GGA-PBE gives W$_4$CoAl$_7$ (Imm2) a calculated density of 9.144 g/cc, a nearest-neighbor distance averaged over all atoms of 2.620 Å, a lattice parameter a of 3.696 Å, a lattice parameter b of 4.107 Å, a cell parameter along the c axis of 23.52 Å and an average nearest-neighbor distance at the 12-coordinate W site of 2.771 Å.
PBE+D3(BJ) gives GeAsSbSe$_4$ (R3m) a calculated density of 6.125 g/cc, a nearest-neighbor distance averaged over all atoms of 2.723 Å, a lattice parameter a of 3.900 Å, a cell parameter along the c axis of 36.12 Å and an average nearest-neighbor distance at the 3-coordinate As site of 2.690 Å.
r2SCAN meta-GGA predicts that A15 Cr$_3$Ir ([110] axis strained uniaxially by -0.8%) has a calculated density of 11.87 g/cc, a nearest-neighbor distance averaged over all atoms of 2.364 Å, a shortest Cr–neighbor distance in the first coordination shell of 2.293 Å, a longest Cr–neighbour distance in the first coordination sphere of 2.830 Å and a strain averaged over the two transverse directions of 0.279 %.
r2SCAN meta-GGA predicts that ordered Ga$_{0.75}$In$_{0.25}$N (Cm) has a calculated density of 6.374 g/cc, a nearest-neighbor distance averaged over all atoms of 1.968 Å, a lattice parameter a of 12.06 Å, a lattice parameter b of 3.266 Å, a cell parameter along the c axis of 5.681 Å and a conventional-cell β of 117.8 °.
GGA-PBEsol predicts that ZnS (P63/mmc) has a calculated density of 5.047 g/cc, a nearest-neighbor distance averaged over all atoms of 2.521 Å, a lattice parameter a of 3.567 Å, a cell parameter along the c axis of 5.819 Å and a minimum distance from Zn to any other atom of 2.521 Å. Experiment gives ZnS (wurtzite 2H, P63mc) a density of 4.09 g/cm³ (X-ray density).
GGA-PBE gives B2 NiSi (Pm$\bar{3}$m) a calculated density of 6.316 g/cc, a nearest-neighbor distance averaged over all atoms of 2.456 Å, a lattice parameter a of 2.836 Å and a minimum distance from Ni to any other atom of 2.456 Å. In the lab, NiSi (B31 (MnP type), Pnma) shows a density of 5.86 g/cm³.
GGA-PBE predicts that Pt$_2$Au$_2$CdGe (P$\bar{6}$m2) has a calculated density of 15.44 g/cc, a nearest-neighbor distance averaged over all atoms of 2.717 Å, a lattice parameter a of 4.624 Å, a cell parameter along the c axis of 5.631 Å and an average nearest-neighbor distance at the 11-coordinate Pt site of 2.886 Å.
DFT-LDA gives CsTlF$_3$ (Fm$\bar{3}$m) a calculated density of 6.459 g/cc, a nearest-neighbor distance averaged over all atoms of 2.421 Å, a lattice parameter a of 9.325 Å and an average nearest-neighbor distance at the 2-coordinate F site of 2.331 Å. Experiment gives it a = 9.545 Å (synchrotron powder XRD).
GGA-PBEsol predicts that Sn$_2$PbSi (R3m) has a calculated density of 6.103 g/cc, a nearest-neighbor distance averaged over all atoms of 2.717 Å, a lattice parameter a of 4.463 Å, a cell parameter along the c axis of 22.36 Å and an average nearest-neighbor distance at the 4-coordinate Pb site of 2.793 Å.
GGA-PBE predicts that HfMoS5 (I4mm) has a calculated density of 2.939 g/cc, a nearest-neighbor distance averaged over all atoms of 2.295 Å, a lattice parameter a of 6.480 Å, a cell parameter along the c axis of 11.70 Å and an average nearest-neighbor distance at the 5-coordinate Hf site of 2.429 Å.
GGA-PBEsol gives D022 VAl$_3$ a calculated density of 3.779 g/cc, a nearest-neighbor distance averaged over all atoms of 2.649 Å, a lattice parameter a of 3.746 Å, a cell parameter along the c axis of 8.262 Å and an average nearest-neighbor distance at the 12-coordinate V site of 2.742 Å. Measurements on it find a = 3.78, c = 8.321 Å (D022).
GGA-PBEsol gives Ba$_2$InTaO$_6$ (P4/mmm) a calculated density of 7.773 g/cc, a nearest-neighbor distance averaged over all atoms of 2.174 Å, a lattice parameter a of 4.112 Å, a cell parameter along the c axis of 8.419 Å and an average nearest-neighbor distance at the 2-coordinate Ta site of 1.935 Å.